DFT results

We ran HSE06 on orthorhombic UGe<sub>2</sub> (uranium digermanide) in Cmmm (+4.5% equibiaxial strain in (100), other strain components zero) and found that its net magnetic moment μ is 0.6 Bohr magnetons per atom. In the lab, unstrained UGe2 (orthorhombic, ferromagnetic, Cmmm) shows a saturation moment per atom of 0.4667 μB.

When tetragonal TiNbCu<sub>4</sub>Al<sub>2</sub> in P4/mmm (+2% equibiaxial strain in (001), other strain components zero) is calculated with PBEsol (remark: doubtful), the net magnetic moment μ is 0.1 Bohr magnetons per atom.

We ran HSE06 on monoclinic H<sub>4</sub>NiO<sub>2</sub>F<sub>2</sub> in C2/m and found that its net magnetic moment μ is 0.2 Bohr magnetons per atom.

When trigonal Ba<sub>2</sub>PbMnO<sub>6</sub> in P-3m1 (↑↑↓ spin order) is calculated with r²SCAN, the net magnetic moment μ is 0.1 Bohr magnetons per atom.